DFT results

cubic TiTaNbAl (No. 216) by PBEsol => DOS within ~0.2 eV of EF 0.873 states/eV per atom, ⟨vF⟩ 3.007 10⁵ m/s, shear modulus (VRH average) 48.70 GPa, Hill-averaged Young's modulus 132.8 GPa, c11 202.0 GPa, c12 142.3 GPa
cubic Ag (No. 225), +0.75% (110) biaxial strain by r2SCAN => DOS within ~0.2 eV of EF 0.259 states/eV per atom, ⟨vF⟩ 14.70 10⁵ m/s, free-carrier plasma energy averaged over all directions 9.310 eV, directionally averaged resistivity–mean free path product 8.555 10⁻¹⁶ Ω m², E_strained − E_unstrained 0.731 meV/atom, average in-plane stress (tensile positive) 1.081 GPa [expt.: unstrained Ag (Fm-3m): plasma energy 9.2 eV (Drude fit with constant interband permittivity)]
NiCuAl (Cmcm) by r2SCAN => DOS within ~0.2 eV of EF 0.280 states/eV per atom
Sc4B2SbTe (P-6m2), on the lattice of Sc4C2SbTe by HSE06 => DOS within ~0.2 eV of EF 0.511 states/eV per atom
Hf2Nb2CN (Cmmm) by r2SCAN => DOS within ~0.2 eV of EF 0.454 states/eV per atom, free-carrier plasma energy averaged over all directions 4.226 eV, directionally averaged resistivity–mean free path product 13.93 10⁻¹⁶ Ω m²
cubic Au2In (No. 227) by PBEsol => DOS within ~0.2 eV of EF 0.432 states/eV per atom
tetragonal SrPt3P (No. 107) by rev-vdW-DF2 => DOS within ~0.2 eV of EF 0.693 states/eV per atom
monoclinic VWGe2Si2 (No. 12) by r2SCAN+D3(BJ)+SOC => DOS within ~0.2 eV of EF 0.325 states/eV per atom
orthorhombic W2Mo (No. 65) by HSE06 => DOS within ~0.2 eV of EF 0.374 states/eV per atom
MgYFe4 (F-43m) by HSE12s => DOS within ~0.2 eV of EF 0.593 states/eV per atom, spin polarisation near the Fermi level -43.03 %, maximum spin magnetic moment on a single atom 3.385 Bohr magnetons
cubic MnCu4In (No. 216) by PBEsol => DOS within ~0.2 eV of EF 0.308 states/eV per atom, spin polarisation near the Fermi level 42.54 %, maximum spin magnetic moment on a single atom 3.950 Bohr magnetons [expt.: MnCu4In (P63mc): ordered moment 4.5 μB (for Mn, at 22 K, by neutron diffraction)]
trigonal TaTi5C3 (No. 157) by HSEsol => DOS within ~0.2 eV of EF 0.572 states/eV per atom